{"formula": "Hf2CN", "sg": "Pmmm", "xc": "SevenNet-l3i5 (machine-learned potential)", "relative energy E_rel (reference: Pm ordering) [meV/atom]": -2.149}
{"formula": "Ca3CdO4", "sg": "P4/mmm", "xc": "PBEsol", "remark": "without LO-TO splitting", "highest-frequency Γ mode without LO–TO splitting [1/cm]": 479}
{"formula": "rhombohedral germanium monoselenide", "xc": "PET-OMAD-S (machine-learned potential)", "compression modulus [GPa]": 40, "lab value": "GeSe (Pnma): bulk modulus 37.9 GPa"}
{"formula": "ordered In0.5Ga0.25Al0.25N", "sg": "I-4", "xc": "SevenNet-l3i5 (machine-learned potential)", "mean atomic volume [Å³/atom]": 13.4}
{"formula": "TaNb3O8", "sg": "C2/m", "case": "+1% uniaxial strain along [100]", "xc": "PBE", "lattice constant a [angstrom]": 10.04, "lattice constant b [angstrom]": 5.819, "c [angstrom]": 4.933, "crystal density [g/cm³]": 6.774, "mean NN distance [angstrom]": 2.031, "shortest O–neighbor distance in the first coordination shell [angstrom]": 2.020}
{"formula": "ordered In0.5Ga0.5Sb", "sg": "P3m1", "xc": "PET-OMat-S (machine-learned potential)", "compression modulus [GPa]": 39}
{"formula": "TiSi2O6", "sg": "C2", "case": "+1.5% biaxial strain in the (001) plane", "xc": "r²SCAN+D3(BJ)", "mean atomic volume [Å³/atom]": 14.2}
{"formula": "TaWMo2N4", "sg": "P3m1", "xc": "PET-OMat-S (machine-learned potential)", "G_VRH [GPa]": 212.2, "Young's modulus (Voigt–Reuss–Hill average) [GPa]": 527.8, "single-crystal elastic constant C11 [GPa]": 547.0, "single-crystal elastic constant C12 [GPa]": 221.9, "single-crystal elastic constant C13 [GPa]": 212.7, "single-crystal elastic constant C33 [GPa]": 724.0}
{"formula": "Zr10AlPb6Sn", "sg": "P-31m", "case": "uniaxial strain ε = +0.75% along [11-20]", "xc": "PBEsol", "electronic density of states near the Fermi level (within about 0.4 eV) [states/eV per atom]": 0.610, "strain energy Es [meV/atom]": 0.645, "σ (uniaxial, tension positive) [GPa]": 1.269}
{"formula": "CaCdCo5Zn5", "sg": "P3m1", "xc": "WC", "electronic density of states near the Fermi level (within about 0.4 eV) [states/eV per atom]": 0.911, "electron spin polarization in an energy window around EF [%]": -54.80, "largest local spin magnetic moment μ_spin [Bohr magnetons]": 1.426}
{"formula": "GaB12C2", "sg": "R-3m", "case": "uniaxial strain ε = -2.4% along [0001]", "xc": "PBEsol", "mean atomic volume [Å³/atom]": 7.6}
{"formula": "Ba2CaMoO6", "sg": "Fm-3m", "xc": "PBE", "effective mass of electrons [m_e]": 0.88}